Calculated properties

| crystal | symmetry | system | theory | remark | result |
|---|---|---|---|---|---|
| dolomite-type BaTi(BO3)2 | R-3 | (10-17) slab | r²SCAN | - | surface energy per unit area 0.68 J/m2 |
| Gd2 O4 Sr1 | Pnma | - | the Hubbard-I limit (on PBEsol, with multiplets scaled to measurement) | - | Hubbard-I f-ion valence 3; energy cost of promoting an electron from the occupied bands into the f states within Hubbard-I 8.0 eV |
| Hf4Cd2N | Fd-3m | - | r²SCAN+rVV10 | - | shear modulus 57 GPa; Young modulus 150 GPa |
| TiNbMo | Fmm2 | (001) surface | r²SCAN | - | surface energy per unit area 2.15 J/m2 |
| Ba3 Nb2 O9 Sr1 | P63/m | (10-14) slab | r²SCAN | may be polar | surface energy per unit area 1.14 J/m2 |
| tetragonal V5Si3 | - | B at an interstitial site | r²SCAN | - | binding energy for single-B insertion -0.57 eV; lattice volume expansion due to a single boron interstitial 7.1 Å3; net cell magnetic moment change ΔM for one added B atom 0.00 Bohr magnetons |
| Ru4 Si1 V3 | Im-3m | - | r²SCAN | - | net spin moment 0.32 μB per atom |
| MgZn4S5 | P3m1 | - | DD-r²SCANH with spin-orbit coupling | - | DD-r²SCANH direct–fundamental gap difference Eg,dir − Eg 0.00 eV |